Calculations on Re2Al (I4/mmm) with GGA-PBEsol yield a mean atomic volume of 14.1 A^3/atom. With GGA-PBEsol, we obtain for NaAgClBr (R3m) (+0.75% biaxial strain in the (0001) plane) a lattice parameter a of 4.087 Å, a lattice constant c of 18.93 Å, a crystallographic density D_x of 4.478 g/cm³, an average nearest-neighbour interatomic distance of 2.796 Å, a minimum first-shell coordination distance d_min of Na of 2.795 Å and a maximum distance from Na to its first-shell neighbors of 2.972 Å. With GGA-PBE, we obtain for Pb2ScTaS6 (Pmna) a mean atomic volume of 23.2 A^3/atom. Calculations on WMoGeSi3 (P4mm) (+1.2% biaxial strain in the (001) plane) with GGA-PBE yield a mean atomic volume of 14.4 A^3/atom. Calculations on GaAlN2 (P3m1) with PET-OMAD-S (machine-learned potential) yield a lowest optical phonon frequency at Γ (imaginary shown as negative) of 173.1 cm⁻¹. With GGA-PBE, we obtain for OsSnS (Pmn2_1) an enthalpy of formation of -0.15 eV/atom. With GGA-PBEsol, we obtain for Li2H2SeO5 (P2_1) (-2.4% strain along the [001] axis, no transverse cell relaxation) an average nearest-neighbour interatomic distance of 1.512 Å, a minimum first-shell coordination distance d_min of H of 0.992 Å and a maximum distance from H to its first-shell neighbors of 0.995 Å. Calculations on GeSi2N4 (Cc) (+0.5% (010) biaxial strain) with HSE06@PBE yield a theoretical direct band gap of 4.643 eV. Calculations on LiCrIrO4 (P4_322) with PBE+U yield an enthalpy of formation of -1.67 eV/atom. Calculations on SnGe (Fmmm) (sheared by +1.5% between the [010] and [100] axes) with RPBE yield a density of states within about 0.2 eV of the Fermi energy of 0.400 states/eV per atom. With SevenNet-l3i5 (machine-learned potential), we obtain for Nd2Ti2O5Se (P4/mmm) an incompressibility of 131 GPa. Calculations on WCr3O12 (Pm) (lattice parameters set to WMo3O12 values) with rVV10 (remark: doubtful) yield an average nearest-neighbour interatomic distance of 1.710 Å and a ⟨d_NN⟩ (Cr site, 5-fold coordination) of 1.849 Å. With GGA-PBE, we obtain for Hf2PtCu (P4/mmm) a ⟨v_F⟩ of 3.521 10⁵ m/s. Calculations on fcc Ti with MEAM (force field) yield an energy relative to hcp of 48.24 meV per atom. In experiments on SrCd (Pm-3m), a = 4.003 Å (diffraction). With GGA-PBE, we obtain for SrCd (Pm-3m) a lattice parameter a of 4.065 Å, a crystallographic density D_x of 4.944 g/cm³ and an average nearest-neighbour interatomic distance of 3.521 Å. With PET-MAD-S 1.6 (machine-learned potential), we obtain for HfZr2Ta3N6 (Pmm2) (-0.5% (010) biaxial strain) a mean atomic volume of 11.3 A^3/atom.